{"formula": "Al6 Co1(001) surface", "sg": "C2/m, No. 12", "case": "6.3 Å thick film", "xc": "PBEsol", "theoretical electronic band gap [eV]": 0.00}
{"formula": "Ge4 Si3 Sn1", "sg": "R3m, No. 160", "case": "neutral germanium vacancy defect (VGe) (site 3 of 4), 32-atom supercell", "xc": "PBE", "DOS within ~0.4 eV of E_F [states/eV per atom]": 0.218}
{"formula": "hafnium titanate", "sg": "P-42_1m, No. 113", "case": "neutral hafnium vacancy defect (VHf), 24 atoms per supercell, pure elements as reference", "xc": "PBE", "formation energy [eV]": 15.89}
{"formula": "Cr3Si-type triniobium aluminide", "xc": "r2SCAN", "a [Å]": 5.180, "experimental value": "a = 5.198 Å (A15, filaments in reacted powder-metallurgy wire, probably off-stoichiometric or oxygen-containing, X-ray diffraction)"}
{"formula": "CoFe", "sg": "P4/mmm", "case": "neutral Fe vacancy, under -3.6% of biaxial strain in the (001) plane, 32-atom cell, Co-rich", "xc": "PBEsol", "formation energy [eV]": 1.61}
{"formula": "Pd2 Pt3", "sg": "R-3m, No. 166", "xc": "EAM (force field)", "B_0 [GPa]": 270}
{"formula": "Na1 S4 Sc1 Y2(010) surface", "sg": "C2/m, No. 12", "case": "3.9 Å thick film", "xc": "r2SCAN", "theoretical electronic band gap [eV]": 0.00}
{"formula": "In5P2As2Sb", "sg": "I-4m2", "xc": "PET-MAD-S 1.6 (machine-learned potential)", "softest optical mode frequency at q = 0 (negative if unstable) [cm-1]": 40.05}
{"formula": "As3 Ga2 In1(010) surface", "sg": "Imm2, No. 44", "case": "6.2 Å thick film", "xc": "WC", "remark": "doubtful: it includes the strain energy of another functional's geometry", "surface energy per unit area [J/m²]": 0.66}
{"formula": "titanium(III) oxybromide", "sg": "Pmmn, No. 59", "xc": "rev-vdW-DF2", "mean atomic volume [Å3/atom]": 17.9, "experimental value": "volume 18.77 Å³/atom (diffraction)"}
{"formula": "nickel sulphide", "sg": "P-3m1, No. 164", "case": "neutral nitrogen interstitial defect (N_i), Ni-rich environment, 36 atoms per supercell", "xc": "PBE", "formation energy [eV]": 2.35}
{"formula": "RhTe2", "sg": "Pa-3", "case": "(001) surface, 12.9 Å film", "xc": "r2SCAN", "DOS within ~0.2 eV of E_F [states/eV per atom]": 0.465}
{"formula": "Pt1 Sn4(110) surface", "sg": "Ccce, No. 68", "case": "8.4 Å thick film", "xc": "WC", "remark": "doubtful: it includes the strain energy of another functional's geometry", "surface energy per unit area [J/m²]": 0.69}
{"formula": "CdZnSe2", "sg": "P3m1", "case": "(11-20) surface, 6.2 Å film", "xc": "HSE06@PBE", "theoretical electronic band gap [eV]": 2.84, "experimental value": "bulk CdZnSe2 (alloy, F-43m): band gap 2.1 eV (experimental value quoted from Adachi's 2009 compilation)"}
{"formula": "Nb1 S2 Se2 W1", "sg": "P-6m2, No. 187", "case": "neutral sulfur vacancy defect (VS), 24-atom supercell", "xc": "GFN1-xTB (tight binding)", "remark": "doubtful: the average over energy may be far from the value at the Fermi level itself, and can even change the other way", "DOS within ~0.4 eV of E_F [states/eV per atom]": 0.658}
{"formula": "Y2ScInN4", "sg": "I4/mmm", "case": "neutral Y vacancy, 32-atom cell, from the pure elements", "xc": "MACE-MPA-0 (machine-learned potential)", "formation energy [eV]": 7.66}